Compound  Symmetry  System  Method  Remark  Result  measured
Ca₂P₃Pt₇Zn  I-4m2, no. 119  -  r2SCAN  -  total magnetic moment per atom 0.00 μ_B/atom  -
B2 ScZn  Pm-3m  -  r2SCAN+rVV10  -  volume 18.3 A^3/atom  volume = 18.80 Å³/atom (diffraction)
HfO₁₆Sn₇  Immm, no. 71  -  r2SCANh  -  total magnetic moment per atom 0.00 μ_B/atom  -
CrNbTe5  P21/m  -  r2SCAN+rVV10  -  density 6.74 g cm⁻³; E_hull (compound itself excluded from the hull) 3 meV/atom; E_coh per atom 3.72 eV atom⁻¹; DOS at the Fermi level 0.16 per eV per atom  -
Ge₅₃Ti  F-43m, no. 216  -  r2SCAN  -  total magnetic moment per atom 0.00 μ_B/atom  -
C₅N₃Ti₁₆ (11-1) surface  Cm, no. 8  -  r2SCAN  -  surface energy per unit area 2.30 J m-2  -
β-zinc pyrovanadate  -  -  PBEsol  -  density 4.34 g cm⁻³; E_hull (compound itself excluded from the hull) 23 meV/atom  -
AgCu₂Se₄Ta  P-42m, no. 111  -  r2SCAN  -  total magnetic moment per atom 0.00 μ_B/atom  -
Lu2RuIr3  P63/mmc  -  r2SCAN  -  degree of current spin polarization (negative when minority-spin dominated) 0.00 %; minimum plasma frequency over all directions 3.10 eV; plasma frequency maximized over polarization directions 4.44 eV; bulk resistivity times mean free path, ρ_0λ 13.3 10⁻¹⁶ Ω m²; best-axis resistivity scaling figure of merit ρ_0 × λ 9.6 10⁻¹⁶ Ω m²; resistivity scaling figure of merit ρ_0 × λ (worst axis) 16.4 10⁻¹⁶ Ω m²  -
CuGa₂LiTe₄  I-4, no. 82  -  r2SCAN+rVV10  -  volume 28.0 A^3/atom  -
Ag₂₀Au₁₅Sn  Pmm2, no. 25  element: Sn  r2SCAN, calibrated  -  ¹¹⁹Sn Mössbauer isomer shift 2.10 mm/s  -
TiCr2AlC2  P63/mmc  (0001) surface  the study of a molecule's splitting in DFT (r2SCAN, on a path from the gas that only a learned potential relaxed)  on the Cr side of (0001)  ΔE‡_diss from H₂(g) (r²SCAN) 0 eV  -
S₄SnZn₂  I-4, no. 82  -  r2SCAN  -  density 4.00 g cm⁻³; E_hull (compound itself excluded from the hull) 45 meV/atom; E_coh per atom 3.28 eV atom⁻¹  -
Sr2CuN2  I4/mmm  -  r2SCAN+rVV10  -  computed band-gap energy 0.00 eV  -
AlCdGd₃S₇  P6₃, no. 173  -  an estimate of Ce³⁺'s light (r2SCAN+U ΔSCF and a learned potential's force constants)  -  estimated ΔE_Stokes(Ce³⁺) 0.21 eV; estimated FWHM of each of the two Ce³⁺ emission bands at 300 K 179 meV  -
BaBiCeO₆Sr  P-1, no. 2  -  r2SCAN  -  volume 16.4 A^3/atom  -
AgHoTe₂  P-42₁m, no. 113  -  HSE06  4f levels left out  computed smallest direct gap 1.44 eV; computed E_g^SOC 1.36 eV  -
Bi2Mg4O9  P-3c1  start: r²SCAN  G0W0 from r2SCAN  -  lowest direct r2SCAN+G0W0 bandgap 3.61 eV; offset of the smallest direct gap above the band gap in G0W0 starting from r2SCAN 0.03 eV  -
Ag₆O₈SSi  I4₁/amd, no. 141  -  r2SCAN  -  density 6.39 g cm⁻³; E_hull (compound itself excluded from the hull) -13 meV/atom; E_coh per atom 4.05 eV atom⁻¹  -
strontium orthostannate (100) surface  P4₂/ncm, no. 138  -  r2SCAN  -  surface energy per unit area 1.11 J m-2  -
BaCa2MgSi2O8  P-3  (0001) surface  r2SCAN  -  surface energy per unit area 1.07 J m-2  -
AsO₁₆P₃Sb₄ (001) surface  Cm, no. 8  -  r2SCAN+rVV10  -  surface energy per unit area 0.28 J m-2  -
Bi₃Sc₄Te (010) surface  Cmmm, no. 65  -  r2SCAN  -  surface energy per unit area 0.49 J m-2  -
N₁₆ScY₇Zr₈  P-1, no. 2  -  r2SCAN  -  formation energy -1.98 eV atom⁻¹  -
Ba3VO5  I4/mcm  -  r2SCAN+U+rVV10  -  compression modulus 82 GPa  -
MgO₃Sn₂  Pnma, no. 62  -  r2SCAN  -  density 5.47 g cm⁻³; E_hull (compound itself excluded from the hull) 101 meV/atom; E_coh per atom 4.62 eV atom⁻¹  -
Ca₃Cd  Pm-3m, no. 221  -  r2SCAN  -  formation energy -0.12 eV atom⁻¹  -
zirconium digermanide  Cmcm, no. 63  -  r2SCAN  -  volume 18.3 A^3/atom  volume = 17.78 Å³/atom (diffraction)
Mg7Ta16VO48  Fmmm  (100) surface  r2SCAN  -  surface energy per unit area 1.26 J m-2  -
Ag₅Ba₂Zn₅ (010) surface  Amm2, no. 38  -  r2SCAN+rVV10  -  surface energy per unit area 0.91 J m-2  -
Ge₂O₇Pb₂Rb₂  P-3m1, no. 164  -  DD-r2SCANH with spin-orbit coupling  -  computed band-gap energy 5.33 eV  -
CaMgPd  Pnma, no. 62  -  r2SCAN  -  density 4.24 g cm⁻³; E_hull (compound itself excluded from the hull) -23 meV/atom; E_coh per atom 3.24 eV atom⁻¹; DOS at the Fermi level 0.40 per eV per atom  -